| Compound | Symmetry | System | lab value | Theory | Remark | Result |
|---|---|---|---|---|---|---|
| SbO2 | I41/amd | - | SbO2 (Pna21): volume 12.81 Å³/atom (diffraction) | r²SCAN | - | average volume per atom 15.3 Å^3/atom |
| PtLi3Sn4 | #10 | - | - | rVV10 | - | density of states within about 0.2 eV of the Fermi energy 0.401 states/eV per atom |
| Y2TaNbO8 | #5 | (100)-plane biaxial strain: -0.75% | - | LDA | doubtful | electron band mass 1.92 m_e |
| MgZnO2 | P3m1 | +1.5% uniaxial strain along [0001] | - | rigid-ion Morse (force field) | - | strain energy per atom 0.665 meV per atom; uniaxial normal stress (compression negative) 1.246 GPa |
| LaYSc2O6 | #123 | - | - | HSE03 | - | theoretical energy gap 3.69 eV |
| Sn2Ga2Te5 | #164 | in the Ge2Ga2Te5 lattice | - | SCAN | doubtful | density of states within about 0.2 eV of the Fermi energy 0.423 states/eV per atom |
| TiIrPd2Si4 | Pm | -1% biaxial strain in the (001) plane | - | PBEsol | - | first-shell Ti bond distance (max.) 2.484 Å; strain perpendicular to the (001) plane 1.127 % |
| KLiNb2O6 | #160 | R3m-ordered, unlike-pair fraction 70% | - | RPBE | - | harmonic mean of the directional hole effective masses 2.235 m_e |
| 2H-SiC | P63mc | started as wurtzite | - | PBEsol | doubtful: it includes the strain energy of another functional's geometry | structural energy difference relative to the R3m form 2.32 meV per atom |
| TiSnS4 | Imma | -4.5% biaxial strain in the (001) plane | - | PET-OMAD-S (machine-learned potential) | - | average volume per atom 19.9 Å^3/atom |
| K3Li3PAs | #160 | (0001)-plane biaxial strain: -0.8% | - | PBEsol | - | strain perpendicular to the (0001) plane 0.480 % |
| Ta5MoC6 | #12 | - | - | PBEsol | - | density of states within about 0.4 eV of the Fermi energy 0.348 states/eV per atom |
| W5Mo2 | #69 | uniaxial strain ε = +1.2% along [010] | - | EAM (force field) | - | average volume per atom 15.9 Å^3/atom |
| Pu2C3-type Y2C3 | - | uniaxial strain ε = -1.5% along [111] | - | PBEsol | - | density of states within about 0.4 eV of the Fermi energy 0.346 states/eV per atom; strain energy per atom 0.779 meV per atom; uniaxial normal stress (compression negative) -1.788 GPa |
| GeSb2Te4 | - | two-dimensional crystal | - | WC | without LO-TO splitting | ω_max(Γ) 178 cm^-1 |
| Mg3Zn2O5 | #12 | - | - | PBEsol | - | E_form -2.25 eV/atom |